Computed values

Formula & Space group & System & Functional & Remark & Result & experiment \\
\hline
Cd2HgSSe2 & P3m1 & - & DFT (PBEsol) & - & isotropic shear modulus μ (Hill approximation) 15.50 GPa; aggregate Young's modulus Y (VRH) 42.46 GPa; elastic stiffness c11 80.24 GPa; elastic stiffness c12 43.61 GPa; elastic stiffness c13 39.11 GPa; elastic stiffness c33 85.73 GPa & - \\
Bi2WO6 & Aea2 & - & DFT (r2SCAN) & - & atomic volume 14 Å^3/atom & Bi2WO6 (Pca21): volume 13.53 Å³/atom (296 K, diffraction) \\
WSTe & R3m & at 1 GPa & rev-vdW-DF2 & - & relative change in volume ΔV/V0 -2.089 % & - \\
BaPd2Al & Pmmn & - & PET-OMat-S (machine-learned potential) & - & atomic volume 25 Å^3/atom & - \\
Li2TlAsBr6 & R-3 & - & PET-OMat-S (machine-learned potential) & - & atomic volume 32 Å^3/atom & - \\
Ti2ZnGe3 & Amm2 & - & DFT-LDA & - & density of states N(E) averaged over approximately EF ± 0.2 eV 0.519 states/eV per atom & - \\
ScHfIr2 & I4/mmm & - & DFT (PBEsol) & - & formation energy -1.0 eV/atom & - \\
Zr2Pt2S2Te5Se & Cm & - & DFT (r2SCAN) & - & formation energy -0.8 eV/atom & - \\
Ba2SnPbO6 & C2/m & - & DFT (r2SCAN) & doubtful & directionally averaged hole effective mass (harmonic mean) 1.735 mₑ & - \\
Ba4Mg2BiAsSb2 & Pm & - & DFT (r2SCAN) & - & formation energy -1.1 eV/atom & - \\
NiCoSi2 & P2_1 & - & DFT (PBEsol) & - & atomic volume 11 Å^3/atom & - \\
Sr2YBiO6 & C2/m & - & hybrid DFT (HSE06) & - & computed Eg 3.7 eV & - \\
Sn4PbSeTe4 & Cm & - & revPBE0 & - & atomic volume 33 Å^3/atom & - \\
BGa2As2Sb & P3m1 & - & DFT-LDA & - & computed Eg 0.9 eV & - \\
scheelite CaWO4 & - & at 6 GPa & DFT (r2SCAN) & without LO-TO splitting & ω_max(Γ) 939 cm-1 & CaWO4 (I41/a) at ambient pressure: highest zone-centre phonon 910 cm⁻¹ (spontaneous Raman) \\
In4P2AsSb & R3m & - & DFT (PBEsol) & without LO-TO splitting & ω_max(Γ) 310 cm-1 & - \\
Hg3As2BrCl & P1 & - & rVV10 & - & directionally averaged hole effective mass (harmonic mean) 0.202 mₑ; isotropic shear modulus μ (Hill approximation) 7.22 GPa; aggregate Young's modulus Y (VRH) 19.57 GPa; highest Γ-point phonon frequency of the simulation cell 237.0 cm-1; ΔH_mix relative to Hg3As2Cl2 (P-1) and Hg3As2Br2 (P-1) 1.807 meV atom⁻¹; Poisson's ratio νH in the Hill approximation 0.356 & - \\
ZrNbAl4 & F-43m & +1% biaxial strain in the (001) plane, other dimensions held & r²SCAN+rVV10 & - & density of states N(E) averaged over approximately EF ± 0.2 eV 0.369 states/eV per atom; E_strain 3.486 meV atom⁻¹; average in-plane stress (tensile positive) 3.298 GPa & - \\
NiPtF6 & R-3 & - & AM05 & - & atomic volume 12 Å^3/atom & volume 12.00 Å³/atom (diffraction) \\
Zn4InHg3Al4 & I4mm & - & r²SCAN+D3(BJ) & doubtful & density of states N(E) averaged over approximately EF ± 0.4 eV 0.295 states/eV per atom & - \\
zinc-blende SiGe & F-43m & - & DFT (PBEsol) & - & directionally averaged lattice thermal conductivity κL at room temperature 113.1 W m⁻¹ K⁻¹; orientation-averaged phonon thermal conductivity at room temperature for isotopically pure material 156.4 W m⁻¹ K⁻¹ & - \\
ZnAlBS4 & I-4 & - & hybrid DFT (HSE06) & - & atomic volume 19 Å^3/atom & - \\
CaScAu2Ga2 & P-3m1 & - & DFT (r2SCAN) & without LO-TO splitting & ω_max(Γ) 222 cm-1 & - \\
Mg4Pt3AuGa2 & C2 & +3% biaxial strain in the (001) plane, other dimensions held & PET-OMAD-S (machine-learned potential) & - & lowest q = 0 optical phonon frequency ν_opt (minus sign if imaginary) 52.52 cm-1 & - \\